First-principles data

HSE06+D3 run on P (#166) finished: volume = 28.6 Å³/atom [experiment: P (Cmce): volume 19.03 Å³/atom (293 K, diffraction)]
r2SCAN+D3(BJ) run on In2 Mg1 S4 (#121) finished: electron effective mass = 0.23 m_e
DFT (PBEsol) run on Co4 Ir1 Sc1 (#216) finished: formation energy = -0.22 eV/atom
DFT (PBEsol) run on Cu4 Nb1 Pt1 (#216) finished: bulk modulus = 213 GPa
HSE06 hybrid DFT run on Ag2 Ga1 In1 Se3 Te1 (#1) finished: mean distance from Ga to its 4 nearest neighbours = 2.481 Å
PET-OMAD-S+D3(BJ) (machine-learned potential) run on LiCaBi (P63mc) finished: volume = 29.7 Å³/atom
r2SCAN meta-GGA run on Cd1 Pt2 Ru1 (#123) finished: density = 16.01 g/cm³, mean distance to the nearest neighbour = 2.729 Å, lattice constant a = 2.786 Å, lattice constant c = 8.066 Å, mean distance from the Cd site to its 12 nearest neighbours = 2.883 Å
HSE06 hybrid DFT run on Mo4 Nb1 W1 (#65) finished: elastic Debye temperature = 450.1 K
r2SCAN meta-GGA run on S4 Se2 Ti3 (#156) finished: density of states within about 0.2 eV of the Fermi level = 0.174 states/eV per atom
vdW-DF3-opt2 run on Cl6 Cs1 In1 Sr1 (#149) finished: formation energy = -1.96 eV/atom
DFT (PBEsol) run on In4 N5 Y1 (#119) (remark: without LO-TO splitting) finished: highest zone-center phonon = 586 cm-1
DFT (PBEsol) run on B2 P1 Sb1 (#160), +4.5% biaxial strain in the (0001) plane finished: lowest optical phonon at the zone centre (negative if imaginary) = 145.1 cm⁻¹, mean lattice thermal conductivity at 300 K = 74.35 W/(m K), lattice thermal conductivity along the c axis at 300 K = 77.47 W/(m K), mean lattice thermal conductivity at 300 K with a single isotope of each element = 79.94 W/(m K)
HSE12 run on Mg1 Sc1 Ti1 (#156) (remark: without LO-TO splitting) finished: highest zone-center phonon = 264 cm-1
r2SCAN+rVV10 run on Hf1 Ru1 Zr4 (#123) finished: formation energy = -0.20 eV/atom
DFT (PBEsol) run on Ba2LaNbO6 (R-3), +0.8% biaxial strain in the (0001) plane finished: energy relative to the unstrained cell = 1.417 meV/atom, mean in-plane stress, positive in tension = 1.797 GPa
r2SCAN meta-GGA run on Ba1 Cl6 Na2 Sn1 (#146) finished: lowest optical phonon at the zone centre (negative if imaginary) = 61.97 cm⁻¹
r2SCAN+D3(BJ)-ATM run on Ba1 Lu2 Se4 (#227) (remark: without LO-TO splitting) finished: highest zone-center phonon = 202 cm-1
AK13 run on Bi1 Na2 Se1 Te3 Y1 (#6) finished: calculated smallest direct gap = 2.465 eV
HSE06 hybrid DFT run on Cs1 Na1 Te1 (#187) finished: calculated band gap = 2.44 eV
HSE06 hybrid DFT run on Zr4GaC2S (P-6m2) finished: volume = 16.1 Å³/atom
rev-vdW-DF2 run on In3Sc2Os (P4/mmm) finished: density of states within about 0.2 eV of the Fermi level = 0.505 states/eV per atom
HSE06 hybrid DFT run on Bi2 Co1 O6 (#162), +1.6% uniaxial strain along [0001] finished: magnetic moment = 0.33 μB/atom
HSE06+D3 run on Al2 Mg2 S2 Se3 (#164) (remark: without LO-TO splitting) finished: highest zone-center phonon = 583 cm-1
MACE-MPA-0 (machine-learned potential) run on BaTiO3 (R-3) finished: formation energy = -3.12 eV/atom [experiment: BaTiO3 (P4mm): formation enthalpy -1659.8 kJ/mol (298 K)]